- monoclinic CoAuNa2O4 (Cm): HSE12s maximum atom-resolved spin moment 1.844 Bohr magnetons
- trigonal Bi2Mn2Ba (P-3m1): HSE06 (remark: not the ground state) maximum atom-resolved spin moment 4.747 Bohr magnetons; vs expt.: Bi2Mn2Ba (I4/mmm): ordered moment 3.83 μB (for Mn, at 4 K, by neutron diffraction, on a single crystal)
- defect chalcopyrite manganese gallium selenide, -3.6% biaxial strain in (001), no Poisson relaxation: v2-sregTM maximum atom-resolved spin moment 4.261 Bohr magnetons; vs expt.: unstrained MnGa2Se4 (I-4): ordered moment 4.8 μB (for Mn, neutron powder diffraction at 4.2 and 3 K)
- cubic AlFe2Ta (Fm-3m), keeping the VFe2Al lattice: rSCAN maximum atom-resolved spin moment 0.000 Bohr magnetons
- monoclinic Fe2As2O7 (C2/m), keeping the Fe2P2O7 lattice: HSE06 maximum atom-resolved spin moment 3.661 Bohr magnetons
- trigonal WMnBaO6 (P312), -1% [11-20] uniaxial strain: WC maximum atom-resolved spin moment 2.633 Bohr magnetons
- MnPd3O6 (Cmmm): HSE06 maximum atom-resolved spin moment 4.443 Bohr magnetons
- monoclinic manganese tantalate (C2/m): PBEsol maximum atom-resolved spin moment 4.203 Bohr magnetons
- trigonal vanadium(II) bromide (P-3m1): r2SCAN+rVV10 maximum atom-resolved spin moment 2.716 Bohr magnetons
- SrMoF6 (P312), +1.6% biaxial strain in the (11-20) plane: N12-SX maximum atom-resolved spin moment 1.722 Bohr magnetons
- triclinic HgCoC4N4Se3S (P1): r2SCANh maximum atom-resolved spin moment 2.560 Bohr magnetons
- orthorhombic RhLi3O4 (Cmmm): r2SCAN maximum atom-resolved spin moment 0.928 Bohr magnetons